| compound | symmetry | system | theory | result | observed |
|---|---|---|---|---|---|
| WVBa$_{2}$O$_{6}$ | No. 225 | - | r²SCAN | magnetisation 0.00 T | - |
| CsBF$_{4}$ | No. 85 | - | HSE | volume 17.7 Å³ per atom | CsBF4 (Pnma): volume 18.12 Å³/atom (diffraction) |
| BeF2 | P3121 | - | GGA-PBE | energy of formation -3.25 eV per atom | BeF2 (amorphous): formation enthalpy -3.531 eV/atom (298 K, glassy) |
| VCrO$_{4}$ | No. 109 | transition: Curie | r2SCAN+U | energy of disordered spins above the order 14 meV per spin; share of their size that disordered spins keep 92 %; change of pressure as the spins disorder -0.1 GPa | - |